PBEsol run on TiSiC₂ in R3m, No. 160, neutral missing titanium atom, supercell of 28 atoms finished: theoretical widest gap near the Fermi level = 0.301 eV, theoretical gap between filled and empty levels = 0.000 eV
r²SCAN run on InB₃P₂Sb₂ in R3m, No. 160, substitutional magnesium impurity at the indium site, substituted fraction x = 1/4 finished: theoretical widest gap near the Fermi level = 0.266 eV, theoretical gap between filled and empty levels = 0.000 eV
LDA run on NaLi₃S₂ in Fd3̄m, No. 227 finished: theoretical widest gap near the Fermi level = 3.191 eV, theoretical gap between filled and empty levels = 3.191 eV
PBE+D3(BJ) run on MoW3S8 in Imm2, neutral S vacancy (site 4 of 4), 24-atom cell finished: theoretical widest gap near the Fermi level = 0.309 eV, theoretical gap between filled and empty levels = 0.309 eV [lab value: Mo0.25W0.75S2 (alloy, P63/mmc): band gap 2.27 eV (1 layer, 300 K, scanning tunnelling spectroscopy)]